Calculated properties

With DFT-HSE06, we obtain for orthorhombic ordered Sn0.5Si0.5PbO4 (Cmmm) a computed Eg^dir of 1.223 eV. With DFT-HSE06, we obtain for delafossite ScCuO2 (R-3m) (-2.4% uniaxial deformation along [1-100]) a computed Eg^dir of 3.619 eV. When unstrained ScCuO2 (3-layer polytype, R-3m) is measured, the optical gap is 3.88 eV (powder, UV-vis absorption spectra).